First-principles data

Pb2CuO2Cl2 (space group I4/mmm); r²SCAN+rVV10; volume 17.9 Å³/atom
Bi2Ba2O2Te3 (space group C2/m); r²SCAN+rVV10; volume 30.0 Å³/atom
Th7Co3 (space group P63mc); GGA-PBE; volume 25.5 Å³/atom [experiment: volume 25.82 Å³/atom (diffraction)]
Ba2FeBe3As4 (space group P4/nmm); r²SCAN; volume 20.2 Å³/atom
ordered BeTe0.25Se0.75 (space group I-42m); HSEsol; volume 18.0 Å³/atom
GaPtTi (space group P6_3/mmc); GGA-PBE; volume 15.5 Å³/atom
Ho2S3 (space group P6_322); r²SCAN; volume 24.9 Å³/atom
CaPtO6H6 (space group R3); r²SCAN+rVV10; volume 9.0 Å³/atom